Simulation summary

| compound | space group | case | functional | result | expt. |
|---|---|---|---|---|---|
| TaSe2 (tantalum(IV) selenide) | - | nanosheet | PBEsol | cell length a 3.435 angstrom; ⟨dNN⟩ 2.585 angstrom; distance between the outermost atomic planes 3.315 angstrom | - |
| Ba4ScSbTa2O12 | P4/mmm | uniaxial strain ∥ [110]: +1% | PBEsol | cell length a 5.860 angstrom; lattice constant c 8.351 angstrom; mass per unit volume 7.353 g/cc; ⟨dNN⟩ 2.180 angstrom; minimum first-shell coordination distance d_min of Sc 2.005 angstrom; distance from scandium to the furthest atom in its first coordination sphere 2.219 angstrom | - |
| PbMgSSe | Pm | at 2 GPa | rev-vdW-DF2 | cell length a 4.078 angstrom; b-axis length 4.059 angstrom; lattice constant c 11.46 angstrom; mass per unit volume 5.996 g/cc; ⟨dNN⟩ 2.749 angstrom; minimum first-shell coordination distance d_min of Mg 2.593 angstrom | - |
| Ga3V3N8 | P-6 | - | PBEsol | cell length a 8.138 angstrom; lattice constant c 3.134 angstrom; mass per unit volume 4.379 g/cc; ⟨dNN⟩ 1.790 angstrom; minimum first-shell coordination distance d_min of Ga 1.834 angstrom; distance from gallium to the furthest atom in its first coordination sphere 1.988 angstrom | - |
| PbSi2C3 | P63mc | biaxially strained by +3% in the (11-20) plane | PBEsol | cell length a 3.341 angstrom; lattice constant c 16.87 angstrom; mass per unit volume 6.225 g/cc; ⟨dNN⟩ 1.959 angstrom; minimum first-shell coordination distance d_min of Si 1.872 angstrom; distance from silicon to the furthest atom in its first coordination sphere 2.046 angstrom | - |
| In2AlP3 | Imm2 | - | r²SCAN | cell length a 4.065 angstrom; b-axis length 12.20 angstrom; lattice constant c 5.756 angstrom; mass per unit volume 4.067 g/cc; ⟨dNN⟩ 2.428 angstrom | - |
| NaSnFe2F9 | C2/c | - | PBE+U | cell length a 7.601 angstrom; b-axis length 12.43 angstrom; lattice constant c 7.688 angstrom; lattice angle β of the conventional cell 95.50 deg | - |
| cubic zinc monoselenide | - | - | PBE+D3(BJ) | cell length a 5.650 angstrom; mass per unit volume 5.315 g/cc; ⟨dNN⟩ 2.447 angstrom; smallest separation between any zinc atom and another atom 2.447 angstrom | a = 5.669 Å (cubic), density 5.262 g/cm³ (zincblende) |
| VCrP8 | C2 | - | PBEsol | cell length a 5.188 angstrom; b-axis length 10.78 angstrom; lattice constant c 5.704 angstrom; mass per unit volume 3.892 g/cc; ⟨dNN⟩ 2.227 angstrom; lattice angle β of the conventional cell 110.2 deg | - |
| MoSn2S6 | C2/m | uniaxial strain ∥ [100]: +2% | rev-vdW-DF2 | cell length a 19.89 angstrom; b-axis length 3.511 angstrom; lattice constant c 5.565 angstrom; mass per unit volume 4.496 g/cc; ⟨dNN⟩ 2.491 angstrom; minimum first-shell coordination distance d_min of Sn 2.563 angstrom | - |
| SiSn | Cm | - | PBEsol | cell length a 16.73 angstrom; b-axis length 4.561 angstrom; lattice constant c 8.678 angstrom; mass per unit volume 5.761 g/cc; ⟨dNN⟩ 2.659 angstrom; lattice angle β of the conventional cell 116.5 deg | - |
| GeSiCSn | R3m | - | rVV10 | cell length a 3.136 angstrom; lattice constant c 25.93 angstrom; mass per unit volume 5.220 g/cc; ⟨dNN⟩ 2.173 angstrom | - |
| TiMoTe4 | P-6m2 | uniaxial strain ∥ [1-100]: +2% | rev-vdW-DF2 | cell length a 3.672 angstrom; lattice constant c 13.71 angstrom; mass per unit volume 6.877 g/cc; ⟨dNN⟩ 2.758 angstrom; minimum first-shell coordination distance d_min of Ti 2.770 angstrom; distance from titanium to the furthest atom in its first coordination sphere 2.772 angstrom | - |
| Ba3Zr2SnO9 | P4/mmm | at 3 GPa | r²SCAN | cell length a 4.166 angstrom; lattice constant c 12.43 angstrom; mass per unit volume 6.596 g/cc; ⟨dNN⟩ 2.241 angstrom; avg. NN distance at the Ba site (12 neighbors) 2.941 angstrom | - |
| Cr3Mn7Al16 | R3m | - | PBE | cell length a 12.67 angstrom; lattice constant c 7.770 angstrom | - |
| Ta2HfNbV2C4 | Pm | - | PBE | cell length a 5.411 angstrom; b-axis length 3.123 angstrom; lattice constant c 7.514 angstrom; mass per unit volume 10.55 g/cc; ⟨dNN⟩ 2.145 angstrom; lattice angle β of the conventional cell 103.8 deg | - |
| HfTaMoC3 | P-3m1 | - | r²SCAN | cell length a 3.179 angstrom; lattice constant c 15.48 angstrom; mass per unit volume 12.05 g/cc; ⟨dNN⟩ 2.224 angstrom; minimum first-shell coordination distance d_min of Ta 2.228 angstrom; distance from tantalum to the furthest atom in its first coordination sphere 2.235 angstrom | - |
| TlAlF4 (thallium tetrafluoroaluminate) | I4/mcm | biaxially strained by -0.75% in the (110) plane | PBEsol | cell length a 5.080 angstrom; lattice constant c 12.63 angstrom; mass per unit volume 6.265 g/cc; ⟨dNN⟩ 1.982 angstrom; minimum first-shell coordination distance d_min of F 1.782 angstrom; distance from fluorine to the furthest atom in its first coordination sphere 1.838 angstrom | unstrained TlAlF4 (I4/mcm): a = 5.142, c = 12.807 Å (diffraction); unstrained TlAlF4 (phase not stated): density 6.1 g/cm³ |
| RbLi2FeO3 | Cmcm | - | PBE+U | cell length a 8.856 angstrom; b-axis length 6.755 angstrom; lattice constant c 6.140 angstrom | - |
| ZnIn2Se4 (zinc indium selenide) | I-4 | biaxially strained by +1% in the (001) plane | PBE | cell length a 5.868 angstrom; lattice constant c 11.66 angstrom; mass per unit volume 5.055 g/cc; ⟨dNN⟩ 2.547 angstrom; minimum first-shell coordination distance d_min of In 2.639 angstrom; distance from indium to the furthest atom in its first coordination sphere 2.644 angstrom | unstrained ZnIn2Se4 (defect chalcopyrite, I-4): a = 5.711, c = 11.42 Å (298 K), density 5.44 g/cm³ |
| Ca2NiF6 | Cmce | - | PBE+U | cell length a 16.10 angstrom; b-axis length 5.440 angstrom; lattice constant c 5.432 angstrom | - |
| Ni2O2Se | I41md | at 4.5 GPa | r²SCAN | cell length a 5.297 angstrom; lattice constant c 8.510 angstrom; mass per unit volume 6.352 g/cc; ⟨dNN⟩ 1.959 angstrom; avg. NN distance at the Ni site (3 neighbors) 1.879 angstrom | - |
| TiSO5 | Pnma | biaxially strained by -0.8% in the (001) plane | PBEsol | cell length a 11.02 angstrom; b-axis length 5.213 angstrom; lattice constant c 6.639 angstrom; mass per unit volume 2.785 g/cc; ⟨dNN⟩ 1.559 angstrom; minimum first-shell coordination distance d_min of S 1.462 angstrom | TiSO5 (Pnma): a = 10.953, b = 5.152, c = 6.426 Å (298 K, diffraction, on the paper's own axes); unstrained TiSO5 (orthorhombic, Pmn21): density 2.96 g/cm³ |
| ordered MoS0.75Te1.25 | Pm | biaxially strained by -1.5% in the (001) plane | PBE+D3(BJ) | cell length a 5.683 angstrom; b-axis length 3.303 angstrom; lattice constant c 13.62 angstrom; mass per unit volume 7.266 g/cc; ⟨dNN⟩ 2.519 angstrom; minimum first-shell coordination distance d_min of Mo 2.378 angstrom | - |